Computed values

Within GGA-PBEsol, dinickel germanide in P63/mmc (ε_biax = -0.5% in the (11-20) plane) is found to have a lowest zone-centre optic mode frequency (negative when imaginary) of 93.48 cm⁻¹.
Within PET-OMAD-S (machine-learned potential), Hf3InN4 in Pm-3m is found to have a formation enthalpy of -1.29 eV/atom.
CdZn3SeTe3 in Amm2 was studied in HSE, where its computed direct band gap equals 1.772 eV and its hole eff. mass (directional harmonic avg.) equals 0.241 m_0.
InGaS3 in Cmc21 (under uniaxial strain of -1% in the [100] direction) was studied in MACE-MPA-0+D3(BJ) (machine-learned potential) (remark: without LO-TO splitting), where its highest Γ-point phonon frequency equals 371 cm⁻¹.
Within HSE, LaAg2Si2 in I4/mmm (remark: doubtful: it includes the strain energy of another functional's geometry) is found to have a formation enthalpy of -0.50 eV/atom.
MgZr3C in Pm-3m was studied in HISS+SOC, where its computed Eg equals 0.00 eV.
LiFeSn2O6 in R3 was studied in mBJ (remark: not the ground state), where its maximum site-projected spin moment equals 4.172 μ_B.
Experimentally, unstrained NbTe2 (C2/m) has a volume of 26.20 Å³/atom (diffraction). Within rVV10, 1T-niobium ditelluride (under uniaxial strain of -0.5% in the [1-100] direction) is found to have a volume of 27.9 Å³ per atom.
Within LAK, molybdenum diphosphide in Cmc21 (under uniaxial strain of -0.5% in the [100] direction) is found to have a near-Fermi-level density of states (DOS, window half-width ≈ 0.2 eV) of 0.151 states/eV per atom.
NiAl5 in C2/m was studied in PET-OMAD-S (machine-learned potential), where its G_Hill equals 42.27 GPa, its aggregate Young's modulus Y (VRH) equals 112.1 GPa, its VRH Poisson's ratio equals 0.326, its longitudinal sound velocity vl (polycrystalline) equals 6.666 km/s, its polycrystalline shear wave velocity equals 3.385 km/s and its Debye temperature ΘD from the average sound velocity equals 462.9 K.
Within optPBE-vdW, PtNiGe2Si2 in R-3m (+1.2% uniaxial strain along [0001]) is found to have a near-Fermi-level density of states (DOS, window half-width ≈ 0.2 eV) of 0.341 states/eV per atom.
MgY2Al in Immm was studied in HSEsol, where its computed Eg equals 0.00 eV.
Within GGA-PBEsol, In2GaAsBi2 in Cm is found to have a near-Fermi-level density of states (DOS, window half-width ≈ 0.2 eV) of 0.401 states/eV per atom, a G_Hill of 18.34 GPa, an aggregate Young's modulus Y (VRH) of 49.35 GPa, a VRH Poisson's ratio of 0.345, a longitudinal sound velocity vl (polycrystalline) of 3.012 km/s and a polycrystalline shear wave velocity of 1.464 km/s.
Sc2SbBi in P63/mmc was studied in HSE, where its computed Eg equals 0.00 eV.
Within HSE, C40 TaSi2 in P6422 is found to have a lowest zone-centre optic mode frequency (negative when imaginary) of 113.1 cm⁻¹.
In experiments on unstrained CrPt3 (Pm-3m), the volume is 14.52 Å³/atom (diffraction). Within LAK, L12 CrPt3 (ε_biax = +0.75% in the (001) plane) is found to have a volume of 15.5 Å³ per atom.
Within SevenNet-0 (machine-learned potential), Pt3MoSe2Te6 in P3m1 (remark: doubtful: it includes the strain energy of another functional's geometry) is found to have a formation enthalpy of -0.31 eV/atom.
Within HSE, TaTiVN3 in P-6 (remark: doubtful: it includes the strain energy of another functional's geometry) is found to have a formation enthalpy of -1.27 eV/atom.
TaNb2SiC4 in P3m1 was studied in rev-vdW-DF2, where its volume equals 13.2 Å³ per atom.
Within GGA-PBEsol, NbV5Ir2 in P-4m2 is found to have a volume of 13.8 Å³ per atom.
Sn3PbSi in R3m (same cell size and shape as Sn3GeSi) was studied in r2SCAN+SOC, where its near-Fermi-level density of states (DOS, window half-width ≈ 0.2 eV) equals 0.073 states/eV per atom.
O3-type sodium ferrite was studied in GGA-PBEsol (remark: not the ground state), where its computed Eg equals 0.00 eV.
Within HISS, MgAu2Sn in P4/mmm is found to have a computed Eg of 0.00 eV.
Na4HClBr2 in P2/m was studied in r²SCAN, where its hole eff. mass (directional harmonic avg.) equals 2.295 m_0.